Simulation summary

- B4 MgSe, under biaxial strain of +1% in the (0001) plane: RS-DDH computed band gap 4.1 eV [experiment: unstrained MgSe (zincblende, F-43m): band gap = 4.0 eV]
- rhombohedral Os3RuSe8 [R-3]: HSE12 computed band gap 1.0 eV
- rhombohedral BeCd3S2Se2 [R3m], under biaxial strain of +1% in the (10-10) plane: RS-DDH computed band gap 1.9 eV
- triclinic ordered CuHgInTe0.5S2.5 [P1]: HISS+SOC computed band gap 0.8 eV
- monoclinic ordered In0.25Al0.75P0.5Sb0.5 [Cm], fixed GaAl3P2Sb2 cell: HSEsol+SOC computed band gap 1.3 eV
- monoclinic YSc2In3Te6 [C2/m]: HSE06 (remark: doubtful: so small a gap may close between the k-points) computed band gap 0.1 eV
- In3GaAs4 [Pmm2]: HSE06 computed band gap 0.5 eV [experiment: In0.75Ga0.25As (alloy, F-43m): band gap = 0.57 eV (12 K, band-to-band photoluminescence peak)]
- tetragonal Sc3AgGa2 [P4/mmm]: HSEsol computed band gap 0.0 eV
- HfZr3GeSi [C2]: HSE06 computed band gap 0.0 eV
- orthorhombic ordered Sc0.5In0.25Ga0.25N [Amm2], uniaxially strained by -2.4% along [100]: HSE06 computed band gap 2.5 eV
- Sr2CrTaO6 [I4/m]: r2SCAN (remark: not the ground state) computed band gap 2.0 eV
- monoclinic Ti3TaSe6Te2 [P2/m]: MS-B86bl computed band gap 0.0 eV